First-principles data

Na3InP2O8 (C2/m), N substituting for O (site 3 of 3), 1 in 24 by GW (G0W0@r²SCAN) -> calculated largest E_g near the Fermi energy 3.773 eV, calculated E_gap (HOMO-LUMO) 3.773 eV
Al5As5InSb (Pm, #6) by r2SCAN -> calculated largest E_g near the Fermi energy 1.137 eV, calculated E_gap (HOMO-LUMO) 1.137 eV
SbScSe2Te (P1, #1), substitutional As on the Te site (next to 2 Sb and 1 Sc), site fraction 1/6 by r²SCAN+D3(BJ) -> calculated largest E_g near the Fermi energy 0.697 eV, calculated E_gap (HOMO-LUMO) 0.000 eV
AlFO4Se (P-1, #2), neutral missing Al atom (site 1 of 2), 28-atom simulation cell by HSE06 -> calculated largest E_g near the Fermi energy 2.420 eV, calculated E_gap (HOMO-LUMO) 0.781 eV, total spin magnetic moment of the cell 3 μB, highest spin moment of any atom 0.594 μB
K2Se5 (C2/m, #12), neutral missing Se atom (4-fold site), 28-atom simulation cell by PBEsol -> calculated largest E_g near the Fermi energy 0.360 eV, calculated E_gap (HOMO-LUMO) 0.000 eV
Mg2Cd4S5Se (Cm), Al substituting for Cd (site 2 of 4), 1 in 12 by HSE06 -> calculated largest E_g near the Fermi energy 2.557 eV, calculated E_gap (HOMO-LUMO) 0.000 eV
N6Ta3Y (P2_1/m, #11) by HSE06 -> calculated largest E_g near the Fermi energy 1.341 eV, calculated E_gap (HOMO-LUMO) 1.341 eV
Mo2S5TeW, two-dimensional (2D) nanosheet by HSE06 -> calculated largest E_g near the Fermi energy 2.102 eV, calculated E_gap (HOMO-LUMO) 2.102 eV
CuORb (I4/mmm, #139) by DD-PBE0 -> calculated largest E_g near the Fermi energy 3.754 eV, calculated E_gap (HOMO-LUMO) 3.754 eV
S2Zr, substitutional Se on the S site in a sheet, 5.56% Se-doped by optB86b-vdW -> calculated largest E_g near the Fermi energy 1.169 eV, calculated E_gap (HOMO-LUMO) 1.169 eV
tetragonal F6InKRb2 by GW (G0W0@r²SCAN) -> calculated largest E_g near the Fermi energy 9.298 eV, calculated E_gap (HOMO-LUMO) 9.298 eV
F2I2O6Sn (P2_1, #4), neutral missing F atom (site 2 of 2), 44-atom simulation cell by RS-DDH -> calculated largest E_g near the Fermi energy 2.216 eV, calculated E_gap (HOMO-LUMO) 2.100 eV, total spin magnetic moment of the cell 1 μB, highest spin moment of any atom 0.147 μB [expt.: undoped F2I2O6Sn (P21): band gap 4.08 eV]
Cu2GeO4 (Fddd, #70) by HSE06 -> calculated largest E_g near the Fermi energy 3.207 eV, calculated E_gap (HOMO-LUMO) 3.207 eV, highest spin moment of any atom 0.763 μB [expt.: Cu2GeO4 (I41/amd): ordered moment 0.89 μB (for Cu, roughly, at 2 K, by neutron diffraction, on a powder)]
Al6As6GaP (R3m, #160), neutral As on the Al site (site 3 of 6), 42-atom simulation cell by DD-PBE0 (remark: doubtful) -> calculated largest E_g near the Fermi energy 0.817 eV
AlRbS2 (C2, #5) by HSE06 -> calculated largest E_g near the Fermi energy 4.363 eV, calculated E_gap (HOMO-LUMO) 4.363 eV
eulytine (Bi4O12Si3), substitutional Se on the O site, site fraction 1/24 by r²SCAN+D4 -> calculated largest E_g near the Fermi energy 3.647 eV, calculated E_gap (HOMO-LUMO) 3.647 eV [expt.: undoped Bi4O12Si3 (I-43d): optical gap 4.35 eV (single crystal, transmission cut-off wavelength)]
Hg2S3Se2Zn3 (R3m, #160) by HSE06 -> calculated largest E_g near the Fermi energy 0.882 eV, calculated E_gap (HOMO-LUMO) 0.882 eV
AgAlSe2 (P4_2/m, #84), substitutional Cd on the Al site, site fraction 1/8 by HLE16 -> calculated largest E_g near the Fermi energy 3.325 eV, calculated E_gap (HOMO-LUMO) 0.000 eV [expt.: undoped AgAlSe2 (chalcopyrite, I-42d): band gap 2.55 eV]
Na3Sn2F6Cl (R-3c), Bi substituting for Sn, 1 in 4 by HSE06 (remark: doubtful: the run may have ended in a false, metastable or unconverged electronic or spin state) -> calculated largest E_g near the Fermi energy 1.617 eV, total spin magnetic moment of the cell 0.000 μB, highest spin moment of any atom 0.000 μB [expt.: undoped Na3Sn2F6Cl (R-3c): optical gap 3.88 eV (UV-vis-NIR diffuse reflectance edge)]
AlInN3Sc (P2/m, #10), substitutional Si on the Al site, site fraction 1/4 by HSE06 -> calculated largest E_g near the Fermi energy 1.732 eV, calculated E_gap (HOMO-LUMO) 0.000 eV
Al2O4Zn spinel, substitutional Se on the Zn site, 25% Se-doped by HISS+SOC -> calculated largest E_g near the Fermi energy 4.133 eV, calculated E_gap (HOMO-LUMO) 4.133 eV
Na2GaI3 (C2/m), Te substituting for I (site 1 of 2), 1 in 15 by PBEsol -> calculated largest E_g near the Fermi energy 1.771 eV, calculated E_gap (HOMO-LUMO) 0.105 eV
La3BiO3 (C2/m), Hf substituting for La (site 1 of 3), 1 in 18 by DD-RSH-CAM -> calculated largest E_g near the Fermi energy 0.832 eV, calculated E_gap (HOMO-LUMO) 0.832 eV, total spin magnetic moment of the cell 1 μB, highest spin moment of any atom 0.064 μB
H6IrNaRa (F-43m, #216), neutral O in an interstitial position, 36-atom simulation cell by r²SCAN0 -> calculated largest E_g near the Fermi energy 1.635 eV, calculated E_gap (HOMO-LUMO) 1.101 eV, total spin magnetic moment of the cell 2 μB, highest spin moment of any atom 1.397 μB
Pb3SnTe4 (R-3m) by HSE06 -> calculated largest E_g near the Fermi energy 0.946 eV, calculated E_gap (HOMO-LUMO) 0.946 eV
Cu4La4O4SSe3 (P4mm, #99), neutral missing Cu atom, 32-atom simulation cell by LDA -> calculated largest E_g near the Fermi energy 1.679 eV, calculated E_gap (HOMO-LUMO) 0.000 eV
Cs3F3MoO3 (R3, #146), substitutional Nb on the Mo site, site fraction 1/4 by HSE06 -> calculated largest E_g near the Fermi energy 3.594 eV, calculated E_gap (HOMO-LUMO) 1.599 eV, total spin magnetic moment of the cell 1 μB, highest spin moment of any atom 0.358 μB
alpha-GeTe by HSE06 -> calculated largest E_g near the Fermi energy 0.773 eV, calculated E_gap (HOMO-LUMO) 0.773 eV [expt.: optical gap 0.8 eV (crystalline, approximate absorption edge, probably Burstein-shifted above the true gap)]
Bi3Sb3Se2Te7 (Cm) by evGW0@PBEsol -> calculated largest E_g near the Fermi energy 0.654 eV, calculated E_gap (HOMO-LUMO) 0.654 eV
Rb2AgVSe4 (Fddd), Sn substituting for V, 1 in 4 by HSE06 -> calculated largest E_g near the Fermi energy 1.995 eV, calculated E_gap (HOMO-LUMO) 0.000 eV
α-MnMoO4 by MGGAC (remark: not the ground state) -> calculated largest E_g near the Fermi energy 1.724 eV, calculated E_gap (HOMO-LUMO) 1.724 eV
Pb7S3Se4 (C2/m, #12), substitutional Cl on the S site (site 1 of 2), site fraction 1/9 by HSE06 (remark: doubtful: the k-mesh, or the interpolation on it, may be too coarse) -> calculated largest E_g near the Fermi energy 0.778 eV